Calculated properties

In experiments on Nb5Si3 (I4/mcm), the formation enthalpy is -108 kcal/mol (298 K). Calculations on pentaniobium trisilicide (I4/mcm, No. 140) with vdW-DF-cx yield a heat of formation of -0.70 eV atom⁻¹.

With LAK, we obtain for phenacite-type zinc germanate a heat of formation of -1.83 eV atom⁻¹.

Measurements on ZrIr (Pm-3m) find a = 3.318 Å (B2). With B3LYP, we obtain for ZrIr (Pm-3m) a cell length a of 3.326 angstrom.

With DFT-PBE, we obtain for LiBaB9O15 (R-3c) a calculated band gap E$_g$ of 5.69 eV.

With PET-OMATPES (a learned potential that was trained on r2SCAN), at its own relaxed structure and not DFT's, we obtain for CrB-type yttrium monosilicide a cell volume per atom of 21.7 Å³/atom.

Experimentally, FeLuO3 (Pnma) has a volume of 10.94 Å³/atom (diffraction). With PBE0, we obtain for orthorhombic FeLuO$_3$ (Pnma, No. 62) a cell volume per atom of 10.9 Å³/atom.

With AM05, we obtain for ferric selenite (P6$_3$/m, No. 176) a spin moment at the Fe site of 3.60 Bohr magnetons.

In experiments on CsScSe2O6 (Pnma), the volume is 17.12 Å³/atom (298 K, diffraction). Calculations on CsScSe$_2$O$_6$ (Pnma, No. 62) with DFT-HSE06 yield a cell volume per atom of 17.9 Å³/atom.

When AlCl3 (C2/m) is measured, the cohesive energy is 333.6 kcal/mol. Calculations on aluminum trichloride (C2/m, No. 12) with r2SCAN+rVV10 yield a cohesive energy per atom of 3.78 eV atom⁻¹.

Calculations on D019 yttrium trialuminide (P6$_3$/mmc, No. 194) with rev-vdW-DF2 yield a cell volume per atom of 19.6 Å³/atom.

In experiments on NiAl (Pm-3m), the formation enthalpy is -120 kJ/mol, or -0.61 eV/atom (B2). Calculations on B2 NiAl (Pm-3m) with MS2 yield a heat of formation of -0.62 eV atom⁻¹.

When ThS (Fm-3m) is measured, the formation enthalpy is -94.5 kcal/mol (single crystal, 298 K). With r2SCAN0, we obtain for rocksalt thorium monosulfide a heat of formation of -2.11 eV atom⁻¹.

With r2SCANh, we obtain for C14 Fe$_2$Ta a spin moment at the Ta site of 0.40 Bohr magnetons and a spin moment at the Fe site of 2.88 Bohr magnetons.

Calculations on HgBaSe$_2$ (Pmc2$_1$, No. 26) with PBE+D3 yield a heat of formation of -1.18 eV atom⁻¹.

In the lab, MnSi (P213) shows a saturation moment per atom of 0.2 μB (magnetization measurement). With MS2, we obtain for B20 manganese monosilicide a net spin moment of 0.50 Bohr magnetons per atom.

Experimentally, Ir2Sc (Fd-3m) has a volume of 16.53 Å³/atom (diffraction). Calculations on cubic Laves phase Ir$_2$Sc with HSEsol yield a cell volume per atom of 16.1 Å³/atom.

With r2SCAN+rVV10, we obtain for tephroite (manganese(II) orthosilicate) (remark: in its own antiferromagnetic order) a net spin moment of 0.00 Bohr magnetons per atom.

As measured, Mg10Si3O18H4 (superhydrous B, Pnnm) has a shear modulus of 96.99 GPa (Hill average of single-crystal elastic constants) and a Poisson's ratio of 0.24 (Hill average of single-crystal elastic constants). Calculations on Mg$_{10}$Si$_3$O$_{18}$H$_4$ (Pnn2, No. 34) with r2SCAN+D3 yield an aggregate shear modulus of 103 GPa, an orientation-averaged Young's modulus of 254 GPa, a Poisson's ratio of a randomly oriented polycrystal of 0.230, an elastic stiffness constant C$_{11}$ of 291 GPa, an elastic stiffness constant C$_{12}$ of 72.4 GPa and an elastic stiffness constant C$_{13}$ of 96.9 GPa.

With DFT-PBE, we obtain for C12A7 (I$\bar{4}$, No. 82) a cell length a of 12.111 angstrom and a c lattice constant of 12.007 angstrom.

In the lab, BaTm2ZnO5 (Pnma) shows a = 12.255, b = 5.678, c = 7.019 Å (diffraction, on the paper's own axes). With DFT-r2SCAN, we obtain for BaTm2ZnO5 (Pnma) a cell length a of 12.168 angstrom, a length of lattice vector b of 5.640 angstrom and a c lattice constant of 6.968 angstrom.

When LiBH4 (Pnma) is measured, the formation enthalpy is -0.33 eV/atom (298 K). Calculations on LiBH4 (Pnma) with MACE-MPA-0 (a learned potential that was trained on PBE), at its own relaxed structure and not DFT's yield a heat of formation of -0.34 eV atom⁻¹.

With r2SCAN0, we obtain for lithium trivanadate (P2$_1$/m, No. 11) a highest vibrational frequency at Γ including longitudinal-transverse optical splitting of 1140 cm⁻¹.

Calculations on monazite-type cerium orthophosphate with HSEsol yield a spin moment at the Ce site of 0.95 Bohr magnetons.

In experiments on As (R-3m), a = 3.768, c = 10.574 Å (arsenic type). With rVV10, we obtain for gray As (R-3m) a cell length a of 3.842 angstrom and a c lattice constant of 11.149 angstrom.